C$_{4}$H$_{10}$N$_{4}$S$_{2}$ (P$\bar{1}$, No. 2) (at a pressure of 4 GPa) was studied in rVV10, where its volume equals 8.4 Å³/atom. Within SevenNet-l3i5 (machine-learned potential), AlCuZr$_{2}$ (P4/mmm, No. 123) is found to have a volume of 18.5 Å³/atom. Within r2SCAN+D3(BJ), Ti4O4TeS3 (I4mm) is found to have a volume of 14.7 Å³/atom. Within DFT (r2SCAN), Mn$_{3}$MoS$_{4}$ (P$\bar{4}$3m, No. 215) (remark: doubtful) is found to have a volume of 21.9 Å³/atom. Within PET-OMAD-S (machine-learned potential), RhTa (Pmma, No. 51) is found to have a volume of 15.4 Å³/atom. Ca$_{2}$Ga$_{3}$PdPt$_{2}$Y (Amm2, No. 38) (at a pressure of 3 GPa) was studied in DFT (r2SCAN), where its volume equals 19.1 Å³/atom. BaPdZn3 (Pm-3m) (at 6 GPa) was studied in DFT (PBEsol), where its volume equals 21.1 Å³/atom. Au$_{3}$SbSr$_{4}$ (I4/mmm, No. 139) ((001) plane strained biaxially by +2%) was studied in DFT (r2SCAN), where its volume equals 29.9 Å³/atom. Experimentally, TeZn (F-43m) has a volume of 28.22 Å³/atom (diffraction). Within DFT-LDA, TeZn (R3m, No. 160) is found to have a volume of 27.3 Å³/atom. CoMnPtTi (Pmmm, No. 47) was studied in DFT (PBEsol), where its volume equals 13.0 Å³/atom. Cl6KRbTi (#82) was studied in LAK, where its volume equals 26.3 Å³/atom. Within DFT (r2SCAN), Hf$_{2}$N (P4$_{2}$/mnm, No. 136) is found to have a volume of 15.4 Å³/atom. MoS$_{4}$W (P$\bar{6}$m2, No. 187) (P$\bar{6}$m2 ordered phase, 50% dissimilar pairs) was studied in HSE06+D3, where its volume equals 17.8 Å³/atom. Within DFT (r2SCAN), Ag$_{2}$F$_{14}$ZnZr$_{2}$ (C2/m, No. 12) is found to have a volume of 14.4 Å³/atom. In the lab, unstrained AlPd2Sr2 (Fdd2) shows a volume of 24.52 Å³/atom (293 K, diffraction). AlPd$_{2}$Sr$_{2}$ (Fdd2, No. 43) ((001) plane strained biaxially by +1%) was studied in DFT (r2SCAN), where its volume equals 25.0 Å³/atom. Experimentally, unstrained InTe (Fm-3m) has a volume of 29.22 Å³/atom (diffraction). InTe (Fm$\bar{3}$m, No. 225) (+1.2% [111] uniaxial strain) was studied in DFT (r2SCAN), where its volume equals 30.4 Å³/atom. Mg3Ag2P2Se (P4/mmm) was studied in DFT (PBEsol), where its volume equals 18.2 Å³/atom. Ag$_{4}$O$_{5}$W (I4/m, No. 87) ((001) plane strained biaxially by +1%) was studied in DFT (PBEsol), where its volume equals 13.6 Å³/atom. As measured, CuO8W2Y (P1) has a volume of 12.59 Å³/atom (diffraction). Within DFT (PBEsol), CuO$_{8}$W$_{2}$Y (P$\bar{1}$, No. 2) is found to have a volume of 12.8 Å³/atom. GeSiO4 (Cmmm) was studied in DFT (PBEsol), where its volume equals 8.6 Å³/atom. N$_{6}$ScTi$_{5}$ (C2/m, No. 12) (at a pressure of 4 GPa) was studied in DFT (PBEsol), where its volume equals 9.4 Å³/atom. GeLi$_{3}$ (Fm$\bar{3}$m, No. 225) was studied in DFT (r2SCAN), where its volume equals 14.8 Å³/atom. Within DFT-LDA, anti-NiAs-type BRh is found to have a volume of 9.8 Å³/atom. AlMn (Pm$\bar{3}$m, No. 221) (+1.5% [111] uniaxial strain) was studied in WC, where its volume equals 12.5 Å³/atom. Cl$_{3}$FeRb (Pm$\bar{3}$m, No. 221) (+0.75% [001] uniaxial strain) was studied in DFT (r2SCAN) (remark: doubtful: the cell isn't fully relaxed), where its volume equals 24.4 Å³/atom. Within DFT (r2SCAN), Ca$_{6}$Si$_{5}$SnSr$_{6}$ (P$\bar{6}$, No. 174) ((0001) plane strained biaxially by -1.5%) is found to have a volume of 30.5 Å³/atom. CsInSe (P4/nmm, No. 129) was studied in hybrid DFT (HSE06), where its volume equals 38.8 Å³/atom. AlMg$_{3}$Pd$_{4}$ (I4/mmm, No. 139) was studied in hybrid DFT (HSE06), where its volume equals 15.4 Å³/atom. Co$_{3}$Pd$_{2}$Pt$_{3}$ (P3m1, No. 156) was studied in DFT (PBEsol), where its volume equals 13.5 Å³/atom. When WC (P-6m2) is measured, the volume is 10.38 Å³/atom (diffraction). Within DFT (PBEsol), hexagonal WC (P-6m2) is found to have a volume of 10.3 Å³/atom. Within DFT (r2SCAN), InCoGaF6 (C2) is found to have a volume of 15.9 Å³/atom. Within DFT (r2SCAN), AgAs$_{4}$BC$_{4}$ (P$\bar{4}$3m, No. 215) is found to have a volume of 30.7 Å³/atom.